DFT results

compound & symmetry & system & theory & remark & result & measured \\
\hline
HfTi3Pd2 & P4mm & neutral Hf-on-Ti antisite (site 1 of 3), 24-atom cell & r2SCAN meta-GGA & - & mean radial displacement of the defect's first coordination shell (positive outward) 0.055 Å; maximum change in position of a host atom 0.079 Å & - \\
chalcopyrite MgSiP2 & I-42d & Sr substituting for Mg, 1 in 10 & DD-RSH-CAM & - & computed maximum gap around the Fermi energy 2.027 eV; computed E_LUMO − E_HOMO 2.027 eV & undoped MgSiP2 (chalcopyrite, I-42d): band gap = 2.34 eV (UV-vis-NIR transmittance) \\
Y-Zn-Al compound Y₄ZnAl₃ & P4/mmm & - & DFT (PBEsol) & - & V/N 22.5 Å³ per atom & - \\
strontium palladium gold silicide SrPdAuSi₂ & I-4m2 & (100) surface, 6.5 Å thick film & PET-MAD-S 1.6 (machine-learned potential) & - & surface energy per unit area 1.02 J/m^2 & - \\
(110) Cs₂SeCl₆ surface & Fm-3m & 14.5 Å thick film & DFT (PBEsol) & - & surface energy per unit area 0.10 J/m^2 & - \\
La-Ir-Pd-Al compound La₂Ir₃PdAl₄ & P-4m2 & Au_{Pd} center, 1/4 substitution & r2SCAN meta-GGA & - & length of lattice vector a 4.254 Å; unit-cell edge length c 10.54 Å; avg. dopant–NN distance (4 neighbors) 2.541 Å; ΔV_atom/V_atom 0.314 % & - \\
Zr-Ag compound Zr₃Ag₅ & - & (110)-oriented slab, t ≈ 7 Å, outermost Ag atoms replaced with Mg & HSE06 hybrid DFT & - & computed E_g 0.00 eV & - \\
AgSbTe₂ & P-3m1 & neutral Vac_{Te} center (next to 6 Sb), periodic cell with 36 atoms & r2SCAN meta-GGA & doubtful: the cells may differ in a second way, such as a distortion that only some of them made, so their differences needn't come from the stated change & density of electronic states g(E) within roughly 0.4 eV on either side of the Fermi level 0.369 states/eV per atom & - \\
C15 Cr₂Nb & - & Pb_{Cr} center, 1/16 substitution & r2SCAN meta-GGA & - & substitutional energy 1.52 eV & - \\
gallium aluminum antimonide GaAl₃Sb₄ & Pm & neutral Vac_{Ga} center, 32-atom supercell, referenced to the pure elements & DFT-LDA & doubtful: it includes the strain energy of another functional's geometry & E_f 2.61 eV & - \\
MnFe6Al5 & Cmmm & (010) surface, 12.0 Å film & SCAN+rVV10 & doubtful & work function φ 4.75 eV & - \\
Rh-Zn-Ga compound RhZn₂Ga & P6₃/mmc & (0001) surface, 11.9 Å thick film & PBEsol+DMFT & - & largest persistent d-electron local moment in the paramagnet 0.045 μB; maximum short-time (τ = 0) d-shell moment 1.067 μB; quasiparticle mass renormalisation 1.034 & - \\
Cr9Li2Si16 & P1 & far pair & DFT-LDA & doubtful: the moment doesn't fit the electron count, so bands are partly filled on this k-mesh & net magnetic moment of the simulation cell (spin only) 1.898 μB; largest local spin magnetic moment μ_spin 0.262 μB & - \\
(110) wolframite-type TaScO₄ surface & - & 7.3 Å thick film & r2SCAN meta-GGA & - & ionization potential (IP) 7.00 eV & - \\
Hf4Cu11Ni & Cm & - & PET-OMat-S (machine-learned potential) & - & formation enthalpy -0.18 eV atom⁻¹ & - \\
beryllium zinc telluride BeZnTe₂ & Pna2₁ & (010) surface, 12.4 Å thick film & PBEsol+U & - & electron affinity χ 3.27 eV & - \\